{"compound": "WMo", "space_group": "Cmmm", "system": "-0.75% biaxial strain in the (010) plane", "method": "PW91", "volume [Å³ per atom]": 15.8}
{"compound": "ZrHfCu2", "space_group": "Pmma", "method": "PET-OMat-S (machine-learned potential)", "remark": "without LO-TO splitting", "highest zone-center phonon frequency [cm⁻¹]": 225}
{"compound": "C2 Si1 Ta1", "space_group": "#156", "system": "(0001) in-plane biaxial strain of -1.5%", "method": "GGA-PBEsol", "lattice constant a [Å]": 3.153, "lattice constant c [Å]": 11.04, "density [g/cm³]": 8.141, "mean distance to the nearest neighbour [Å]": 1.953, "shortest distance from C to its first shell of neighbours [Å]": 1.903, "longest distance from C to its first shell of neighbours [Å]": 2.160}
{"compound": "Ge2Sb2Se2Te3", "space_group": "Cm", "method": "TPSS", "remark": "doubtful: it includes the strain energy of another functional's geometry", "formation energy [eV per atom]": -0.12}
{"compound": "pyrite-type tin dioxide", "system": "under an applied pressure of 2 GPa", "expt.": "SnO2 (rutile, P42/mnm) at ambient pressure: band gap = 3.8 eV (powder, UV-vis-NIR diffuse reflectance)", "method": "HSE06@PBE", "calculated band gap [eV]": 2.24}
{"compound": "Cd2 Hg1 S2 Se1", "space_group": "#156", "method": "GGA-PBEsol", "remark": "doubtful", "shear modulus (Hill average) [GPa]": 14.77, "Young's modulus (Hill average) [GPa]": 40.83, "elastic constant C11 [GPa]": 81.85, "elastic constant C12 [GPa]": 49.16, "elastic constant C13 [GPa]": 41.83, "elastic constant C33 [GPa]": 90.21}
{"compound": "Ca1 O6 Pb1 Ti2", "space_group": "#121", "method": "PW91", "calculated smallest direct gap [eV]": 1.893}
{"compound": "hafnium", "space_group": "#72", "method": "LDA+SOC", "remark": "doubtful: it includes the strain energy of another functional's geometry", "energy relative to the hcp structure [meV/atom]": 31.95}